HSEsol gives MgCdZn2O4(100) (I-4m2) (8.8 Å film) a calculated minimum direct band gap of 2.524 eV.

LDA predicts that the neutral Mg vacancy (V_Mg) (site 1 of 2) in Mg2Cd4SeTe5 (Pmm2) (24-atom cell) (remark: doubtful) has a net spin magnetic moment per cell of 0.282 Bohr magnetons and a largest local spin magnetic moment μ_spin of 0.065 Bohr magnetons.

DD-PBE0 gives O-site P (P_O) (3-fold site) in cotunnite HfO2 (1 in 16) a calculated widest DOS gap near the Fermi level EF of 1.857 eV, a calculated energy of the lowest unoccupied state relative to the highest occupied state of 1.857 eV, a net spin magnetic moment per cell of 1 Bohr magnetons and a largest local spin magnetic moment μ_spin of 0.439 Bohr magnetons. When undoped HfO2 (phase not stated) is measured, the band gap is 5.8 eV.

LDA predicts that Rh-site Cr (Cr_Rh) in CsCl-type RhIn (Pm-3m) (1 in 16) (remark: doubtful: it includes the strain energy of another functional's geometry) has an energy of substitution of 2.13 eV.

MACE-MPA-0 (machine-learned potential) predicts that LuPO4 (P4/nbm) has an incompressibility of 162 GPa. In the lab, LuPO4 (I41/amd) shows a bulk modulus of 169.3 GPa (Hill average of elastic constants measured by Brillouin scattering).

SevenNet-0 (machine-learned potential) predicts that TaMo5W3 (Imm2) has an atomic volume of 16.3 Å^3/atom.

PBEsol gives La2TeH4 (R-3m) a Voigt–Reuss–Hill shear modulus of 41.10 GPa, a VRH Young's modulus of 102.8 GPa, a single-crystal elastic constant C11 of 140.0 GPa and a single-crystal elastic constant C12 of 43.05 GPa.

HSE06 predicts that a neutral Hf antisite on the Ni site (Hf_Ni) in HfTiNi2Ge4 (P4mm) (32-atom cell) has a D(E) averaged from about 0.4 eV below to about 0.4 eV above EF of 0.400 states/eV per atom.

SevenNet-l3i5 (machine-learned potential) predicts that Ti6Sn2O (P-3m1) (remark: without LO-TO splitting) has a top zone-centre optical mode of 367 cm-1.

LAK predicts that Sn-site In (In_Sn) in ordered Sn0.125Si0.875 (P21/m) (1 in 8) has a D(E) averaged from about 0.4 eV below to about 0.4 eV above EF of 0.133 states/eV per atom.

LDA gives the (010) surface of Tl5Cl3Br2 (C2/m) (8.8 Å film) (remark: doubtful: it includes the strain energy of another functional's geometry) a surface energy per unit area of 0.23 J m⁻².

r2SCAN predicts that Co substituting for Cu in LaCuO2 (P63/mmc) (1 in 8) has an a-axis length of 3.851 Å, a cell parameter along the c axis of 11.25 Å, an average nearest-neighbor distance at the 2-coordinate dopant site of 1.760 Å and a per-atom volume change ΔV/V0 of -0.021 %.

M06-SX predicts that TiPdGe (F-43m) has a calculated widest DOS gap near the Fermi level EF of 0.975 eV and a calculated energy of the lowest unoccupied state relative to the highest occupied state of 0.975 eV.

PBEsol gives TaPtAl(110) (F-43m) (10.6 Å film) (remark: doubtful) a work function Φ of 4.38 eV.

r²SCAN+rVV10 gives ZnMoN2(11-20) (P63/mmc) (5.8 Å film) a surface energy per unit area of 3.01 J m⁻².

WC gives the (11-20) surface of GaSiO3 (P-31m) (4.7 Å film) (remark: doubtful: the cells may differ in a second way, such as a distortion that only some of them made, so their differences needn't come from the stated change) an electron affinity of 3.64 eV.